Computed values

With HSE06, we obtain for C1 Hf1 Si1 Zr1 (Pmn21) a computed band gap of 0.00 eV. With HSE06, we obtain for Sn1 Sr1 Te2 (Cm) a computed band gap of 1.10 eV. With r2SCAN, we obtain for Au2 Rb1 Sb1 Se4 (I222) (pressure: 1.5 GPa) a computed band gap of 0.69 eV. Experiment gives unstrained Ba1 Cu2 Ge1 S4 (P3121) a band gap of 2.49 eV (UV-vis diffuse reflectance). With r2SCAN, we obtain for Ba1 Cu2 Ge1 S4 (P3121) ((0001) plane strained biaxially by +1.6%, remaining dimensions unchanged) a computed band gap of 1.33 eV. Measurements on Mo2C (phase not stated) find a band gap of 0 eV (a metal, no gap). Calculations on Mo2C (dimolybdenum carbide) (Pnnm) with r2SCAN yield a computed band gap of 0.00 eV. Calculations on RhF3 (rhodium trifluoride) (R-3c) with DD-RSH-CAM yield a computed band gap of 4.25 eV. In experiments on unstrained CsBr (Pm-3m), the band gap is 7.3 eV. Calculations on CsBr (cesium bromide) (P63/mmc) (at the lattice parameters of CsI) with r2SCAN yield a computed band gap of 4.46 eV. With LDA, we obtain for Ag10 Hf1 Zr1 (I4/mmm) a computed band gap of 0.00 eV. Calculations on Au1 Cr1 O2 (P63/mmc) with HISS (remark: not the ground state) yield a computed band gap of 2.77 eV. With optB88-vdW, we obtain for As1 Rh1 Ti1 (F-43m) a computed band gap of 0.86 eV. Experimentally, GaSe (P-6m2) has a band gap of 1.98 eV (modulated reflectance at room temperature). Calculations on gamma′-GaSe (R-3m) with HSE06+D3(BJ) yield a computed band gap of 1.69 eV. With HSE06, we obtain for Mg2Sc2Ni (I4/mmm) (+2% biaxial strain in the (001) plane) a computed band gap of 0.00 eV.